Simulation summary

Task: estimate the HSE06@PBE result for the (010) surface of ordered In0.25Ga0.75N in Cm (8.2 Å thick).
Answer: calculated lowest direct bandgap 2.265 eV
In experiments on In0.25Ga0.75N (alloy, wurtzite, P63mc), the band gap is 2.71 eV (film, spectroscopic ellipsometry).

Task: estimate the PBEsol result for the (11-20) surface of MgCdSe2 in R3m (8.5 Å film).
Answer: calculated lowest direct bandgap 1.948 eV

Q: What does HSE06 give for the (10-10) surface of wurtzite HgTe (8.0 Å thick)?
A: The calculated lowest direct bandgap is 1.307 eV.
In the lab, bulk HgTe (F-43m) shows a band gap of 0 eV (a semimetal, at an unstated temperature).

Task: estimate the HSE06@PBE result for a two-dimensional crystal of ordered MoSe1.25S0.75 in Cm (1L nanosheet).
Answer: calculated lowest direct bandgap 1.994 eV

Task: estimate the HSE06@PBE result for zinc-blende ZnSe.
Answer: calculated lowest direct bandgap 2.302 eV
Experiment gives it a band gap of 2.8 eV (bulk).

Q: What does PBEsol give for the (11-20) surface of Na2Li2TeSe in R3m (7.1 Å thick)?
A: The calculated lowest direct bandgap is 2.218 eV.

Task: estimate the HSE06@PBE result for a two-dimensional crystal of BiSbSeTe2 in C2/m (thickness of 2 layers).
Answer: calculated lowest direct bandgap 0.751 eV

Q: What does WC give for the (11-20) surface of PbSnTe2 in R-3m (4.5 Å thick)?
A: The calculated lowest direct bandgap is 0.997 eV.

Q: What does PBE give for the (11-20) surface of Al2CTe in R3m (5.5 Å thick)?
A: The calculated lowest direct bandgap is 0.223 eV.

Q: What does PBE give for the (11-20) surface of Ga2AlSb3 in P3m1 (8.8 Å thick)?
A: The calculated lowest direct bandgap is 0.980 eV.

Q: What does GLLB-SC give for BaSnF4 in P4/nmm?
A: The calculated lowest direct bandgap is 5.756 eV.

Task: estimate the PBE result for the (11-20) surface of In2GaN3 in P3m1 (6.8 Å thick).
Answer: calculated lowest direct bandgap 0.881 eV

Task: estimate the HSE06@PBE result for a sheet of 2H-WS2 in P63/mmc (4 layers).
Answer: calculated lowest direct bandgap 2.344 eV
As measured, bulk WS2 (P63/mmc) has a smallest direct gap of 1.98 eV (300 K, A exciton transition energy, exciton binding not added).

Task: estimate the MS2 result for the (110) surface of zinc-blende InSb in F-43m (9.2 Å film).
Answer: calculated lowest direct bandgap 0.911 eV
Experimentally, bulk InSb (ZnS type, F-43m) has a band gap of 0.17 eV (298 K).

Q: What does PBE+D3(BJ) give for the (11-20) surface of CuPt-ordered In0.5Al0.5P in R3m (8.0 Å thick)?
A: The calculated lowest direct bandgap is 1.759 eV.
When In0.5Al0.5P (zincblende random alloy, F-43m) is measured, the smallest direct gap is 2.6 eV (film, low-temperature optical absorption).

Q: What does RPBE give for the (0001) surface of beta-Si3N4 in P63/m (4.4 Å film)?
A: The calculated lowest direct bandgap is 1.372 eV.
When bulk Si3N4 (c (cubic), Fd-3m) is measured, the band gap is 4.8 eV.